Simulation summary

Crystal, Symmetry, Case, lab value, Method, Result
orthorhombic Br2CuFTa, Pmmm, -, -, r2SCAN, density 6.250 g cm⁻³; average nearest-neighbour interatomic distance 2.484 Å; a-axis lattice constant 3.144 Å; unit-cell parameter b 4.085 Å; mean distance d_avg of the 2 nearest atoms from the Ta site 2.043 Å
orthorhombic AsN4ScY2, Pmm2, at 8 gigapascals, -, PBE, density 5.670 g cm⁻³; average nearest-neighbour interatomic distance 2.197 Å; shortest N–neighbor distance in the first coordination shell 1.869 Å; distance from nitrogen to the furthest atom in its first coordination sphere 2.367 Å; ΔV/V0 -17.02 %
hexagonal CuInS2, P63/mmc, -, "CuInS2 (chalcopyrite, I-42d): density 4.71 g/cm³", PBE, density 4.267 g cm⁻³; average nearest-neighbour interatomic distance 2.265 Å; a-axis lattice constant 3.938 Å; unit cell dimension c 14.05 Å; average distance from the S site to its first coordination shell 2.134 Å
rhombohedral Na2NbSe6Ta, R3, -, -, r2SCAN, density 5.324 g cm⁻³; average nearest-neighbour interatomic distance 2.510 Å; a-axis lattice constant 6.968 Å; unit cell dimension c 17.66 Å; mean distance d_avg of the 2 nearest atoms from the Se site 2.612 Å
NiSi, Fm-3m, -, NiSi (Pnma): density 5.927 g/cm³ (X-ray), PBEsol, density 5.606 g cm⁻³; average nearest-neighbour interatomic distance 2.342 Å; a-axis lattice constant 4.685 Å; minimum Ni–neighbor distance d_min 2.342 Å
HgPdSi2, Cmcm, -, -, PBE, density 8.410 g cm⁻³; average nearest-neighbour interatomic distance 2.568 Å; a-axis lattice constant 4.004 Å; unit-cell parameter b 19.36 Å; unit cell dimension c 3.700 Å; mean distance d_avg of the 10 nearest atoms from the Hg site 3.065 Å
monoclinic Cd4HgMg3S8, Pm, -, -, LDA, density 4.358 g cm⁻³; average nearest-neighbour interatomic distance 2.454 Å; a-axis lattice constant 6.991 Å; unit-cell parameter b 4.060 Å; unit cell dimension c 13.15 Å; β angle of the conventional unit cell 90.04 degrees
orthorhombic CuF4Mg, Cmmm, -, -, PBE, density 3.921 g cm⁻³; average nearest-neighbour interatomic distance 2.008 Å; a-axis lattice constant 6.573 Å; unit-cell parameter b 6.654 Å; unit cell dimension c 3.173 Å; mean distance d_avg of the 6 nearest atoms from the Cu site 2.049 Å
trigonal CdCuMgO3, P3m1, -, -, PBEsol, density 5.290 g cm⁻³; average nearest-neighbour interatomic distance 2.013 Å; a-axis lattice constant 3.340 Å; unit cell dimension c 16.13 Å; mean distance d_avg of the 4 nearest atoms from the Cu site 1.976 Å
tetragonal HSn, P42/mmc, -, -, PBE, density 5.791 g cm⁻³; average nearest-neighbour interatomic distance 2.237 Å; a-axis lattice constant 3.936 Å; unit cell dimension c 4.432 Å; mean distance d_avg of the 4 nearest atoms from the Sn site 2.258 Å
cubic HfSe2, Pa-3, -, HfSe2 (P-3m1): density 7.46 g/cm³, PBE+D3(BJ), density 8.005 g cm⁻³; average nearest-neighbour interatomic distance 2.677 Å; a-axis lattice constant 6.536 Å; minimum Hf–neighbor distance d_min 2.677 Å
tetragonal K2NbS6Ta, P4/mmm, -, -, LDA, density 4.150 g cm⁻³; average nearest-neighbour interatomic distance 2.584 Å; a-axis lattice constant 4.775 Å; unit cell dimension c 9.552 Å; mean distance d_avg of the 2 nearest atoms from the S site 2.388 Å
monoclinic LaLi6P4Y, P2/m, -, -, PBE, density 3.216 g cm⁻³; average nearest-neighbour interatomic distance 2.578 Å; a-axis lattice constant 6.742 Å; unit-cell parameter b 4.172 Å; unit cell dimension c 7.221 Å; β angle of the conventional unit cell 90.05 degrees
hexagonal Au2InSb, P-6m2, -, -, PBE, density 11.06 g cm⁻³; average nearest-neighbour interatomic distance 2.854 Å; a-axis lattice constant 4.403 Å; unit cell dimension c 5.639 Å; mean distance d_avg of the 8 nearest atoms from the Au site 2.885 Å
tetragonal Fe6PdPt, P4/mmm, -, -, PBEsol, density 10.67 g cm⁻³; average nearest-neighbour interatomic distance 2.595 Å; a-axis lattice constant 3.673 Å; unit cell dimension c 7.342 Å; mean distance d_avg of the 8 nearest atoms from the Pd site 2.594 Å
cubic CsI, Fm-3m, -, "a = 7.66 Å (β, rock-salt); CsI (cubic, Pm-3m): density 4.51 g/cm³ (298 K)", PBEsol, density 3.860 g cm⁻³; average nearest-neighbour interatomic distance 3.823 Å; a-axis lattice constant 7.646 Å; mean distance d_avg of the 6 nearest atoms from the I site 3.823 Å
β-MnNi, -, at 20 gigapascals, -, PBEsol, density 8.749 g cm⁻³; average nearest-neighbour interatomic distance 2.411 Å; shortest Mn–neighbor distance in the first coordination shell 2.411 Å; distance from manganese to the furthest atom in its first coordination sphere 2.411 Å; ΔV/V0 -8.818 %
trigonal AsGe2SbSe5, P3m1, -, -, rev-vdW-DF2, density 5.686 g cm⁻³; average nearest-neighbour interatomic distance 2.770 Å; a-axis lattice constant 3.954 Å; unit cell dimension c 15.89 Å; average distance from the Se site to its first coordination shell 2.821 Å
tetragonal Rh2Si2Y, I4/mmm, -, "a = 4.018, c = 9.897 Å (powder, X-ray diffraction)", PBEsol, density 7.296 g cm⁻³; average nearest-neighbour interatomic distance 2.517 Å; a-axis lattice constant 4.013 Å; unit cell dimension c 9.916 Å; mean distance d_avg of the 4 nearest atoms from the Rh site 2.375 Å
CdSnN2, R3m, -, -, PBE, density 6.598 g cm⁻³; average nearest-neighbour interatomic distance 2.108 Å; a-axis lattice constant 3.561 Å; unit cell dimension c 17.81 Å; mean distance d_avg of the 4 nearest atoms from the Cd site 2.247 Å
D03 Fe3Ge, -, -, "Fe3Ge (Fm-3m): a = 5.77 Å (nanostructure, HAADF-STEM)", PBE, density 8.528 g cm⁻³; average nearest-neighbour interatomic distance 2.476 Å; a-axis lattice constant 5.719 Å; mean distance d_avg of the 8 nearest atoms from the Ge site 2.476 Å
orthorhombic O12SW3, Pmmm, -, -, PBE, density 6.338 g cm⁻³; average nearest-neighbour interatomic distance 1.800 Å; a-axis lattice constant 3.777 Å; unit-cell parameter b 5.179 Å; unit cell dimension c 10.39 Å; mean distance d_avg of the 6 nearest atoms from the S site 1.705 Å
tetragonal Al2O6SrZr, P4/mmm, -, -, r2SCAN, density 5.456 g cm⁻³; average nearest-neighbour interatomic distance 1.979 Å; a-axis lattice constant 3.683 Å; unit cell dimension c 7.376 Å; mean distance d_avg of the 12 nearest atoms from the Sr site 2.718 Å
orthorhombic NbP3Ta2, Ima2, -, -, LDA, density 8.808 g cm⁻³; average nearest-neighbour interatomic distance 2.403 Å; a-axis lattice constant 6.388 Å; unit-cell parameter b 10.58 Å; unit cell dimension c 6.112 Å; mean distance d_avg of the 5 nearest atoms from the P site 2.455 Å